DFT results

Q: What does MACE-MPA-0 (machine-learned potential) give for Al$_2$Rh$_4$FeAg (P4/mmm) (remark: without LO-TO splitting)?
A: The highest phonon wavenumber at q = 0 (without LO–TO splitting) is 288 1/cm.

Q: What does rigid-ion Morse (force field) give for ScZn3AlO6 (R3m) (remark: without LO-TO splitting)?
A: The highest phonon wavenumber at q = 0 (without LO–TO splitting) is 788 1/cm.

Q: What does r²SCAN give for InCoSc$_2$ (P4/mmm) (remark: without LO-TO splitting)?
A: The highest phonon wavenumber at q = 0 (without LO–TO splitting) is 264 1/cm.

Q: What does GGA-PBEsol give for AuHf$_4$GeC$_2$ (P$\bar{6}$m2) (remark: without LO-TO splitting)?
A: The highest phonon wavenumber at q = 0 (without LO–TO splitting) is 581 1/cm.

Q: What does MACE-MPA-0 (machine-learned potential) give for Ti2MnFePt2Al2 (P-4m2) (remark: without LO-TO splitting)?
A: The highest phonon wavenumber at q = 0 (without LO–TO splitting) is 308 1/cm.

Q: What does GGA-PBEsol give for Cu$_4$RuTa (F$\bar{4}$3m) (remark: without LO-TO splitting)?
A: The highest phonon wavenumber at q = 0 (without LO–TO splitting) is 405 1/cm.

Q: What does MACE-MPA-0 (machine-learned potential) give for Al$_7$Cu$_2$Ni$_3$Co$_2$ (Amm2) (remark: without LO-TO splitting)?
A: The highest phonon wavenumber at q = 0 (without LO–TO splitting) is 342 1/cm.

Q: What does GGA-PBEsol give for ordered Ge$_{0.125}$Si$_{0.875}$ (P$\bar{4}$m2) (remark: without LO-TO splitting)?
A: The highest phonon wavenumber at q = 0 (without LO–TO splitting) is 499 1/cm.

Task: estimate the rigid-ion Morse (force field) result for Sr2ZrSnO6 (C2/m) (remark: without LO-TO splitting).
Answer: highest phonon wavenumber at q = 0 (without LO–TO splitting) 899 1/cm

Q: What does MACE-MPA-0 (machine-learned potential) give for Co$_4$HfGe$_6$ (I$\bar{4}$2m) (remark: without LO-TO splitting)?
A: The highest phonon wavenumber at q = 0 (without LO–TO splitting) is 294 1/cm.

Q: What does PET-MAD-S 1.6 (machine-learned potential) give for ZrAuF6 (Fm-3m) (remark: without LO-TO splitting)?
A: The highest phonon wavenumber at q = 0 (without LO–TO splitting) is 631 1/cm.

Q: What does PET-OMat-S (machine-learned potential) give for CoFeCaC$_2$ (I$\bar{4}$m2) (remark: without LO-TO splitting)?
A: The highest phonon wavenumber at q = 0 (without LO–TO splitting) is 591 1/cm.

Q: What does PET-OMat-S (machine-learned potential) give for TiNb$_2$Ta$_2$N$_5$ (P$\bar{6}$m2) (remark: without LO-TO splitting)?
A: The highest phonon wavenumber at q = 0 (without LO–TO splitting) is 644 1/cm.

Q: What does GGA-PBEsol give for Ga$_5$Ni$_2$Sr (Immm) (remark: without LO-TO splitting)?
A: The highest phonon wavenumber at q = 0 (without LO–TO splitting) is 318 1/cm.

Task: estimate the PET-MAD-S 1.6 (machine-learned potential) result for SnAgAu$_4$ (Cmmm) (remark: without LO-TO splitting).
Answer: highest phonon wavenumber at q = 0 (without LO–TO splitting) 132 1/cm

Q: What does SevenNet-0 (machine-learned potential) give for Sn$_3$Pb$_4$S$_7$ (R3m) (remark: without LO-TO splitting)?
A: The highest phonon wavenumber at q = 0 (without LO–TO splitting) is 231 1/cm.

Measurements on Fe2O3 (Ia-3) find a highest zone-centre phonon of 635 cm⁻¹ (powder, Raman).
Task: estimate the r²SCAN result for Fe2O3 (Ia-3) (remark: without LO-TO splitting).
Answer: highest phonon wavenumber at q = 0 (without LO–TO splitting) 655 1/cm

Task: estimate the PET-OMat-S (machine-learned potential) result for Y4ScP5 (I4/m) (remark: without LO-TO splitting).
Answer: highest phonon wavenumber at q = 0 (without LO–TO splitting) 295 1/cm

Q: What does PET-MAD-S 1.6 (machine-learned potential) give for Hf2Pt3 (Cmcm) (remark: without LO-TO splitting)?
A: The highest phonon wavenumber at q = 0 (without LO–TO splitting) is 163 1/cm.

Task: estimate the MACE-MPA-0 (machine-learned potential) result for Ni$_3$PdSc$_4$ (R$\bar{3}$m) (remark: without LO-TO splitting).
Answer: highest phonon wavenumber at q = 0 (without LO–TO splitting) 221 1/cm

Q: What does SG4 give for PbIn$_2$ZnAs$_4$ (I$\bar{4}$2m) (remark: without LO-TO splitting)?
A: The highest phonon wavenumber at q = 0 (without LO–TO splitting) is 229 1/cm.

Q: What does PET-OMat-S (machine-learned potential) give for Al$_2$Mn$_3$Si (Cmmm) (remark: without LO-TO splitting)?
A: The highest phonon wavenumber at q = 0 (without LO–TO splitting) is 363 1/cm.

Task: estimate the HSE06+D3 result for selenium hexafluoride (SeF$_6$) (Im$\bar{3}$m) (P = 6 GPa) (remark: without LO-TO splitting).
Answer: highest phonon wavenumber at q = 0 (without LO–TO splitting) 791 1/cm

Q: What does r²SCAN give for Al$_3$Ga$_2$PdZn$_3$ (P$\bar{6}$2m) (remark: without LO-TO splitting)?
A: The highest phonon wavenumber at q = 0 (without LO–TO splitting) is 280 1/cm.